{"formula": "TiTaO4 (titanium tantalum oxide)", "sg": "Cmmm", "case": "uniaxially strained by -3% along [010]", "xc": "PBE", "lattice parameter a [Å]": 6.668, "lattice parameter b [Å]": 6.609, "unit cell dimension c [Å]": 3.064, "mass density [g/cc]": 7.202, "average nearest-neighbor distance ⟨d_NN⟩ [Å]": 1.996, "shortest Ti–neighbor distance in the first coordination shell [Å]": 1.988}
{"formula": "zincblende LiCl", "measured": "LiCl (Fm-3m): volume = 17.00 Å³/atom (diffraction)", "xc": "r²SCAN+D3(BJ)", "remark": "doubtful", "cell volume per atom [Å3/atom]": 19.7}
{"formula": "PtNiGeSi", "sg": "P4mm", "xc": "PBEsol", "calculated band gap [eV]": 0.00}
{"formula": "MnVO4 (manganese vanadium oxide)", "sg": "Imma", "xc": "PBE+U", "cell volume per atom [Å3/atom]": 11.1}
{"formula": "FeCo2Ni intermetallic", "sg": "P4mm", "xc": "r2SCAN", "magnetic moment per atom [Bohr magnetons per atom]": 1.78}
{"formula": "LuAlO3 (lutetium aluminum oxide)", "sg": "R3c", "xc": "PBE", "cell volume per atom [Å3/atom]": 10.3}
{"formula": "simple cubic Ge", "measured": "Ge (Fd-3m): shear modulus = 54.5 GPa (isotropic aggregate from single-crystal elastic data), Young's modulus = 138 GPa", "xc": "r2SCAN", "electronic density of states near the Fermi level (within about 0.2 eV) [states/eV per atom]": 0.438, "average electron speed at the Fermi level [10⁵ m/s]": 14.69, "Voigt–Reuss–Hill shear modulus [GPa]": 30.69, "aggregate Young's modulus Y (VRH) [GPa]": 81.78, "C11 [GPa]": 169.7, "C12 [GPa]": 37.07}
{"formula": "ordered Si0.125Ge0.875", "sg": "Pmm2", "xc": "PBEsol", "cell volume per atom [Å3/atom]": 22.6}